* BaN3Cl [P21/m]: DFT-HSE06 formation energy -1.0 eV/atom
* Ti5Sb [Cmmm]: DFT-HSE06 (remark: doubtful: it includes the strain energy of another functional's geometry) formation energy -0.3 eV/atom
* Ga2Sn4BiAs [I-4]: r2SCAN+SOC formation energy 0.0 eV/atom
* W4NbMoGe4Si8 [Amm2]: DFT-PBEsol formation energy -0.3 eV/atom
* ordered Ta0.5Nb0.5P [Pc]: MACE-MPA-0 (machine-learned potential) formation energy -0.9 eV/atom
* TiRe2S3Se3 [Cm]: r2SCAN+D3(BJ) formation energy -0.8 eV/atom
* SnPtSSe3 [Cm]: DFT (LDA) (remark: doubtful: it includes the strain energy of another functional's geometry) formation energy -0.4 eV/atom
* Bi6TeO12 [R-3]: DFT-PBEsol formation energy -1.2 eV/atom
* KIn2F7 [Cmmm]: DFT-r2SCAN formation energy -2.9 eV/atom
* PbZnTe2 [P3m1], sheet, 1 layer: r2SCAN+D3(BJ) formation energy -0.2 eV/atom
* Y2P2TeSe [P-1]: DFT-r2SCAN formation energy -1.4 eV/atom
* ordered PtSe1.25S0.25Te0.5 [P1]: HSE06+D3(BJ) (remark: doubtful: it includes the strain energy of another functional's geometry) formation energy -0.4 eV/atom
* TiCo5 [Cmmm]: DFT-r2SCAN (remark: doubtful) formation energy -0.1 eV/atom
* ordered Mg0.25Cd0.75Se0.75Te0.25 [P3m1]: DFT-r2SCAN formation energy -0.9 eV/atom
* Ba4Mg3 [I4/mmm]: MACE-MPA-0 (machine-learned potential) formation energy 0.0 eV/atom
* LaSc2Al3 [P4/mmm]: DFT-HSE06 (remark: doubtful: it includes the strain energy of another functional's geometry) formation energy -0.5 eV/atom
* TiCu4 [I4/m]: WC (remark: doubtful: it includes the strain energy of another functional's geometry) formation energy -0.1 eV/atom; vs experiment: TiCu4 (Pnma): formation enthalpy -0.05731 eV/atom (calorimetry)
* V9Te5Se3 [P1]: DFT (LDA) (remark: doubtful: it includes the strain energy of another functional's geometry) formation energy -0.4 eV/atom
* Mg3ScNi4 [P4/mmm]: DFT-r2SCAN formation energy -0.2 eV/atom
* ordered AuIn0.5Al0.5Te2 [I-42m]: DFT-PBEsol formation energy -0.2 eV/atom
* Nb4CoRh3 [Fmm2]: DFT-r2SCAN formation energy -0.3 eV/atom
* monoclinic WO3 [P21/c]: DFT-r2SCAN (remark: doubtful: it includes the strain energy of another functional's geometry) formation energy -2.3 eV/atom; vs experiment: formation enthalpy -842.7 kJ/mol (monoclinic, 298 K)
* BiSb2GaTe6 [Cm]: r2SCAN+D3(BJ) formation energy -0.2 eV/atom
* Al5N2PSbAs [Cm]: OFR2 (remark: doubtful: it includes the strain energy of another functional's geometry) formation energy -0.6 eV/atom